r²SCAN+rVV10 run on Mn3Te4 (R-3m, No. 166), with the lattice vectors of Pt3Te4 finished: total magnetic moment per atom = 1.15 Bohr magnetons per atom
GGA-PBE run on CdMnO4Zn2 (Pm, No. 6) finished: total magnetic moment per atom = 0.61 Bohr magnetons per atom
GGA-PBE run on NaVO2 (R-3m), +3% biaxial strain in the (001) plane (remark: not the ground state) finished: total magnetic moment per atom = 0.50 Bohr magnetons per atom
GGA-PBE run on Ni3Pt (Pm-3m, No. 221), with the lattice vectors of MnNi3 (remark: doubtful) finished: total magnetic moment per atom = 0.48 Bohr magnetons per atom [measured: unstrained Ni3Pt (Cu3Au type (L1_2), ordered, Pm-3m): saturation moment per atom 0.38 μB (annealed, ordered; extrapolated to 0 K)]
GGA-PBEsol run on Co2PdNi3 (P3m1), -3% biaxial strain in the (0001) plane finished: total magnetic moment per atom = 0.92 Bohr magnetons per atom
GGA-PBEsol run on BiTe4V (P2/m, No. 10), -1.2% biaxial strain parallel to (001) finished: total magnetic moment per atom = 0.14 Bohr magnetons per atom
AM05 run on B20 MnSi, +3% biaxial strain parallel to (111) finished: total magnetic moment per atom = 0.49 Bohr magnetons per atom [measured: unstrained MnSi (cubic B20, P213): saturation moment per atom 0.2 μB (single crystal, SQUID magnetometry)]
HSE run on Cs2MnTe2 (Ibam, No. 72), -4.5% [010] uniaxial strain, lateral dimensions fixed finished: total magnetic moment per atom = 1.00 Bohr magnetons per atom
PBE+U run on RbLaCrO4 (Pbcm) finished: total magnetic moment per atom = 0.00 Bohr magnetons per atom
r²SCAN run on Li2Na4NiO4 (P2_1/m, No. 11) finished: total magnetic moment per atom = 0.18 Bohr magnetons per atom
r²SCAN run on L10 FePd, at 5 GPa finished: total magnetic moment per atom = 1.73 Bohr magnetons per atom [measured: Fe0.5Pd0.5 (alloy, Fm-3m) at ambient pressure: saturation moment per atom 1.604 μB]
r²SCAN run on CrN (I4/mmm, No. 139), at 10 GPa finished: total magnetic moment per atom = 0.00 Bohr magnetons per atom
PW91 run on Ti3VO8 (C2/m) finished: total magnetic moment per atom = 0.08 Bohr magnetons per atom
LDA run on NdSe (Fm-3m, No. 225), with the lattice vectors of NdTe finished: total magnetic moment per atom = 1.95 Bohr magnetons per atom
PBE+U run on Ba4Co2O9Sb2 (Fmmm, No. 69) finished: total magnetic moment per atom = 0.29 Bohr magnetons per atom
GGA-PBE run on CoMnPd2 (Pmmm, No. 47) finished: total magnetic moment per atom = 1.59 Bohr magnetons per atom
GGA-PBEsol run on Na2MnCoAs2 (P-4m2), +1.6% biaxial strain in the (110) plane, other dimensions held (remark: doubtful) finished: total magnetic moment per atom = 0.25 Bohr magnetons per atom
optB88-vdW run on Co3Fe2Ni6Pt (Pm, No. 6), +2% biaxial strain parallel to (010) finished: total magnetic moment per atom = 1.19 Bohr magnetons per atom
PW91 run on BiFe2O6Sb (Cm, No. 8), +1% biaxial strain parallel to (100) finished: total magnetic moment per atom = 1.00 Bohr magnetons per atom
optB86b-vdW+U run on MnO6Sr2Zr (P4/mmm, No. 123) (remark: not the ground state) finished: total magnetic moment per atom = 0.31 Bohr magnetons per atom
GGA-PBE run on FeNi (P-6m2, No. 187), [1-100], [0001] shear strain component = +3% finished: total magnetic moment per atom = 1.55 Bohr magnetons per atom [measured: unstrained Fe0.5Ni0.5 (alloy, Fm-3m): saturation moment per atom 1.69 μB (experimental value quoted from Swartzendruber et al.)]
r²SCAN run on BiFeLa2O6 (R-3, No. 148), -1.6% strain applied along the [1-100] axis finished: total magnetic moment per atom = 0.50 Bohr magnetons per atom
GGA-PBE run on cubic O3SrV, FM state (remark: doubtful) finished: total magnetic moment per atom = 0.07 Bohr magnetons per atom
rVV10 run on SnTe4V (P2/m, No. 10) (remark: not the ground state) finished: total magnetic moment per atom = 0.16 Bohr magnetons per atom